At the HSE06 level, ThNF (R-3m) shows a theoretical E_gap of 3.29 eV. Experimentally, it has a band gap of 3.0 eV (approximate experimental value).